PBEsol gives CGeSi2 (Pmn21, orthorhombic) (+1.5% biaxial strain in the (001) plane) a cell volume per atom of 15.0 A^3/atom.
PET-MAD-S 1.6 (machine-learned potential) gives HfN2Ti (Pmmn, orthorhombic) a cell volume per atom of 10.5 A^3/atom.
revPBE+D3 predicts that Ga2SSe (P63mc, hexagonal) (-0.75% biaxial strain in the (0001) plane) has a cell volume per atom of 23.3 A^3/atom.
AM05 predicts that I6SbTl3 (Fm-3m, cubic) (at 6 GPa) has a cell volume per atom of 38.0 A^3/atom.
LDA predicts that Fe3NiPtRu (P3m1, trigonal) (remark: not the ground state) has a cell volume per atom of 11.8 A^3/atom.
WC gives AsGaIn4P4 (R3m, rhombohedral) a cell volume per atom of 25.4 A^3/atom.
MACE-MPA-0 (machine-learned potential) predicts that MnFeCoNi (Pmm2) (+1.6% uniaxial strain along [100]) has a cell volume per atom of 11.6 A^3/atom.
PBEsol predicts that Al4CoRh2Ru (P4mm, tetragonal) (-0.75% biaxial strain in the (001) plane) has a cell volume per atom of 12.6 A^3/atom.
PBE+D3 gives MgZnNI (R3m) a cell volume per atom of 16.9 A^3/atom.
SevenNet-0 (machine-learned potential) predicts that Na4O4Pt (I4/m, tetragonal) has a cell volume per atom of 14.4 A^3/atom.
MACE-MPA-0 (machine-learned potential) gives SnSiO4 (P63mc) a cell volume per atom of 22.9 A^3/atom.
PBEsol gives BaGa4SrTe8 (C2, monoclinic) (-0.75% uniaxial strain along [001]) a cell volume per atom of 32.5 A^3/atom.
PET-OMat-S (machine-learned potential) predicts that CsO9W3 (P6/mmm, hexagonal) has a cell volume per atom of 14.7 A^3/atom.
RPBE predicts that NbO2 (I41/amd) (-1.5% biaxial strain in the (001) plane) has a cell volume per atom of 12.0 A^3/atom. Experiment gives unstrained NbO2 (I41/a) a volume of 11.71 Å³/atom (diffraction).
PBE gives GaTaO4 (Cmc21) a cell volume per atom of 13.0 A^3/atom.
LDA gives tetragonal scheelite IKO4 a cell volume per atom of 15.6 A^3/atom. As measured, it has a volume of 17.49 Å³/atom (diffraction).
PBE+U gives Lu2CoMnO6 (P21/c) a cell volume per atom of 10.8 A^3/atom.
PBE predicts that Ag3Ga3Sn2 (Pmm2, orthorhombic) has a cell volume per atom of 20.9 A^3/atom.
rigid-ion Morse (force field) predicts that Mg4O5Zn (R-3m, rhombohedral) has a cell volume per atom of 9.4 A^3/atom.
PBEsol gives GeO8Si3 (Immm, orthorhombic) (at 8 GPa) a cell volume per atom of 8.0 A^3/atom.
r²SCAN predicts that c-boron monophosphide (-3% biaxial strain in the (111) plane) has a cell volume per atom of 11.1 A^3/atom. Experimentally, unstrained BP (F-43m) has a volume of 11.77 Å³/atom (diffraction).
MACE-MPA-0 (machine-learned potential) gives ZrTiO4 (P4/mmm) a cell volume per atom of 10.5 A^3/atom.
LDA gives SnGe6Pb (P3m1) a cell volume per atom of 25.5 A^3/atom.
r²SCAN gives Mg2SnSe3 (P-3m1) a cell volume per atom of 22.9 A^3/atom.
PBE predicts that Rh3AgB4 (Pmm2) (+0.5% uniaxial strain along [001]) has a cell volume per atom of 10.7 A^3/atom.
PBEsol gives YScB4N6 (Cm) a cell volume per atom of 8.1 A^3/atom.
LDA gives tetragonal tungstia (P4/nmm, tetragonal) a cell volume per atom of 13.6 A^3/atom. In the lab, WO3 (P4/nmm) shows a volume of 13.83 Å³/atom (diffraction).
RPBE+D3 predicts that C3Si2Sn (P3m1, trigonal) has a cell volume per atom of 12.7 A^3/atom.
rSCAN predicts that δ-tungsten mononitride (P-6m2, hexagonal) has a cell volume per atom of 10.2 A^3/atom. Experimentally, it has a volume of 10.23 Å³/atom (diffraction).
PBEsol gives caesium lead triiodide (CsPbI3) (Pm-3m, cubic) a cell volume per atom of 48.5 A^3/atom. In the lab, CsPbI3 (Pnma) shows a volume of 44.39 Å³/atom (293 K, diffraction).
PBEsol gives Al2As6Ga3In (P3m1, trigonal) a cell volume per atom of 23.6 A^3/atom.
PBEsol gives Sb (Pm-3m) (at 0.5 GPa) a cell volume per atom of 28.5 A^3/atom. When Sb (Pm-3m) at ambient pressure is measured, the volume is 31.55 Å³/atom (diffraction).